Computed values

Measurements on Mg2NiH4 (C2/m) find a volume of 9.81 Å³/atom (diffraction). According to DFT (r2SCAN), LT-Mg2NiH4 has an average volume per atom of 9.5 Å^3/atom.
According to DFT (r2SCAN), Co4Sn7Ge in Amm2 has an average volume per atom of 17.6 Å^3/atom.
According to DFT (r2SCAN), orthorhombic HfOI2 in Immm has an average volume per atom of 30.5 Å^3/atom.
At the DFT (r2SCAN) level, tetragonal Er2NiRuSn2SiTe in P4/nmm shows an average volume per atom of 21.1 Å^3/atom.
At the DFT (r2SCAN) level, MgAl2SiP4 in I-42m shows an average volume per atom of 20.7 Å^3/atom.
At the DFT (r2SCAN) level, Cs4Zn5W6O25 in R3 shows an average volume per atom of 20.4 Å^3/atom.
According to r2SCANh, Zn16Si16PN31 in P1 has an average volume per atom of 10.4 Å^3/atom.
According to r2SCAN+rVV10, rhombohedral Ca2Th5N6Cl2F4 in R-3m has an average volume per atom of 17.5 Å^3/atom.
At the DFT (r2SCAN) level, Ni2RuPt in P4/mmm shows an average volume per atom of 12.9 Å^3/atom.
At the DFT (r2SCAN) level, Ba3SrGe2 in Pmc21 shows an average volume per atom of 37.7 Å^3/atom.
At the DFT (r2SCAN) level, hexagonal Zr2IrAl3 in P63/mmc shows an average volume per atom of 17.0 Å^3/atom.
At the DFT (r2SCAN) level, monoclinic Sr2ZnO3 in C2/c shows an average volume per atom of 15.1 Å^3/atom.
According to r2SCAN+rVV10, tetragonal Ba2Ir9Al9 in P4/nmm has an average volume per atom of 18.0 Å^3/atom.
At the r2SCAN+rVV10 level, Al14As3P11 in P3 shows an average volume per atom of 20.9 Å^3/atom.
Experimentally, NbBO4 (I41/amd) has a volume of 8.81 Å³/atom (diffraction). At the r2SCANh level, NbBO4 in I41/amd shows an average volume per atom of 8.8 Å^3/atom.
According to DFT (r2SCAN), Y32RhBi15Sb16 in Pm-3m has an average volume per atom of 30.5 Å^3/atom.
According to hybrid DFT (HSE06), In5Ga2AlAs8 in I-4m2 has an average volume per atom of 26.3 Å^3/atom.
According to DFT (r2SCAN), Zr3C2Bi2 in R-3m has an average volume per atom of 20.3 Å^3/atom.
At the DFT (r2SCAN) level, K3Sc7Zr3S15 in Cm shows an average volume per atom of 22.7 Å^3/atom.
According to DFT (r2SCAN), orthorhombic Sr7In3O2 in Cmmm has an average volume per atom of 28.6 Å^3/atom.
At the DFT (r2SCAN) level, KCuSc2S4 in Cmcm shows an average volume per atom of 20.2 Å^3/atom.
According to DFT (r2SCAN), tetragonal ZnGa2GeN4 in I-4 has an average volume per atom of 11.3 Å^3/atom.
In experiments on Li2CdGeO4 (Pmn21), the volume is 11.65 Å³/atom (diffraction). According to DFT (r2SCAN), wurtz-stannite Li2CdGeO4 has an average volume per atom of 11.7 Å^3/atom.
According to r2SCAN+rVV10, rhombohedral Sn4SF6 in R3 has an average volume per atom of 18.8 Å^3/atom.